First-principles data

1. Cd2Zn6S7Se (Cm): DFT-PBEsol unit cell dimension a 26.55 Å, length of lattice vector b 3.881 Å, c-axis lattice parameter 6.723 Å, crystallographic density Dx 4.561 g cm⁻³, average nearest-neighbour interatomic distance 2.352 Å, β (conventional cell) 104.7 °
2. Li5ZrNAs2 (P4/mmm): MACE-MPA-0 (machine-learned potential) incompressibility 64 GPa
3. Sr2HfTiO6 (P4/mmm), +3% equibiaxial strain in (110): DFT-PBEsol volume per atom 13.4 Å3/atom
4. half-Heusler PdMnSb (F-43m): WC density of states within about 0.2 eV of the Fermi energy 0.290 states/eV per atom, average Fermi velocity 7.678 10⁵ m/s, DOS spin polarization near EF 54.79 %, largest on-site spin moment 3.868 μ_B; vs measured: ordered moment = 3.95 μB (for Mn, XMCD sum rules)